Calculated properties

DFT-HSE06 run on Zn2V3MnO8 in R-3m finished: maximum local spin moment = 4.023 Bohr magnetons
DFT-r2SCAN run on AuPt4Mn5 in P4/mmm, #123, moments aligned ferromagnetically finished: near-Fermi-level density of states (DOS, window half-width ≈ 0.4 eV) = 0.298 states/eV per atom, degree of spin polarisation around E_F = -13.89 %, maximum local spin moment = 4.198 Bohr magnetons
MACE-MPA-0 (machine-learned potential) run on NiMn5 in P6_3/mmc, #194 finished: ΔE_f = 0.03 eV atom⁻¹
DFT-HSE06 run on CaMgO4 in P21/c, P-1 order with 67% unlike pairs finished: length of lattice vector a = 5.058 angstrom, b lattice parameter = 5.176 angstrom, lattice parameter c = 5.108 angstrom, mass per unit volume = 3.188 g/cm³, average distance from each atom to its closest neighbor = 1.708 angstrom
AM05 run on CrB-type YSi in Cmcm, #63, +0.75% shear deformation between [001] and [010] finished: near-Fermi-level density of states (DOS, window half-width ≈ 0.2 eV) = 0.543 states/eV per atom, mean Fermi velocity ⟨v_F⟩ = 4.258 10⁵ m/s
DFT (LDA) run on GaPt2PdSc4 in R-3m, #166 finished: near-Fermi-level density of states (DOS, window half-width ≈ 0.2 eV) = 0.627 states/eV per atom
DFT-r2SCAN run on CdLi2SiS2Se2 in Fmm2, #42 finished: strong-absorption onset (α = 10 μm⁻¹) = 3.555 eV, spectral reflectance at 589 nm = 17.16 %, n(589 nm) = 2.415, optical extinction coefficient at a wavelength of 589 nm = 0.000, n(193 nm) = 2.344, optical extinction coefficient at a wavelength of 193 nm = 1.319
DFT (LDA) run on C26H18N4Ni in Cmc2_1, #36, under 4.5 GPa finished: volume per atom = 7.3 Å³ per atom; vs expt.: C26H18N4Ni (Cmc21) at ambient pressure: volume = 9.38 Å³/atom (150 K, diffraction)